Computed values

MgZnTe2 (Pmc21) by GW (G₀W₀@r2SCAN) → calculated E$_g$^dir 2.981 eV
ordered HfIn$_{0.5}$Ga$_{0.5}$ (P4/mmm, tetragonal) by HISS (remark: without LO-TO splitting) → ω$_{max}$(Γ) 209 cm^-1
TiO$_2$-II, -0.5% biaxial strain in the (001) plane by Buckingham (force field) → volume per atom 9.9 A^3/atom; vs observed: unstrained TiO2 (P42/mnm): volume 10.40 Å³/atom (diffraction)
Pd$_6$YSi (P4/mmm, tetragonal) by DFT (PBEsol) → formation energy -0.66 eV per atom